PET-OMat-S (machine-learned potential) predicts that Y2PdCdSn4 (space group P4/mmm) has a compression modulus of 65 GPa.
MACE-MPA-0 (machine-learned potential) predicts that NbAs (space group I4_1md) (lattice fixed to that of NbP) has a compression modulus of 345 GPa. In the lab, NbAs (tetragonal, I41md) shows a bulk modulus of 179.6 GPa (powder, 300 K, high-pressure XRD).
GFN1-xTB (tight binding) gives ordered GaP0.6As0.4 (space group R3m) a compression modulus of 64 GPa.
MACE-MPA-0 (machine-learned potential) gives WZ InAs (lattice fixed to that of InP) a compression modulus of 82 GPa. In experiments on unstrained InAs (zincblende, F-43m), the bulk modulus is 60 GPa.
vdW-DF-C09 gives L12 Ni3Fe a compression modulus of 223 GPa.
DFT-PBEsol gives BaCu2Se2 (space group I4/mmm) a compression modulus of 65 GPa.
MACE-MPA-0 (machine-learned potential) gives TiSiO4 (space group Cmmm) (lattice fixed to that of SnSiO4) a compression modulus of 144 GPa.
DFT-PBEsol gives cubic perovskite PbTiO3 a compression modulus of 193 GPa. As measured, PbTiO3 (tetragonal perovskite, P4mm) has a bulk modulus of 82.4 GPa (298 K, Birch-Murnaghan fit with K0' fixed at 4, high-pressure X-ray diffraction).
DFT-r2SCAN predicts that ordered Ge0.875Si0.125 (space group P3m1) has a compression modulus of 75 GPa.
MACE-MPA-0 (machine-learned potential) gives Zr2WC3 (space group I4/mmm) a compression modulus of 316 GPa.
MACE-MPA-0 (machine-learned potential) predicts that ZrV (space group Cmmm) has a compression modulus of 95 GPa.
EAM (force field) gives 2H-Ag (initial structure: hcp) a compression modulus of 105 GPa. When Ag (fcc, Fm-3m) is measured, the bulk modulus is 103 GPa (isothermal).
SevenNet-0 (machine-learned potential) gives RuCoSn8 (space group I-4c2) a compression modulus of 65 GPa.
PET-OMat-S (machine-learned potential) gives Ag2CoSn (space group P4/nmm) a compression modulus of 93 GPa.
PET-OMat-S (machine-learned potential) gives CoAg2Al (space group P3m1) a compression modulus of 104 GPa.
rigid-ion Morse (force field) predicts that Mg3Co5O8 (space group Pm) (remark: not the ground state) has a compression modulus of 117 GPa.
DFT-PBE gives Fe (space group Fm-3m) (remark: doubtful) a compression modulus of 284 GPa. In the lab, Fe (α, Im-3m) shows a bulk modulus of 170 GPa.
DFT-PBEsol gives wurtzite BN a compression modulus of 387 GPa. As measured, it has a bulk modulus of 400 GPa (wurtzite, 300 K).
PW91 predicts that ordered In0.5Ga0.5S (space group P4/mmm) has a compression modulus of 60 GPa.
DFT-PBE predicts that rock-salt TaC (space group Fm-3m) has a compression modulus of 327 GPa. When TaC (Fm-3m) is measured, the bulk modulus is 283 GPa (rock salt, single crystal, from measured single-crystal elastic constants).
PET-OMat-S (machine-learned potential) gives Pb2CdSeTe2 (space group P-3m1) a compression modulus of 43 GPa.
PET-OMAD-S (machine-learned potential) predicts that ordered Mg0.5Zn0.5WO4 (space group P2) has a compression modulus of 146 GPa.
PET-OMat-S (machine-learned potential) predicts that GaAl2N2As (space group P3m1) has a compression modulus of 115 GPa.
MACE-MPA-0+D3(BJ) (machine-learned potential) gives Y2Sc2AlN5 (space group R-3m) a compression modulus of 189 GPa.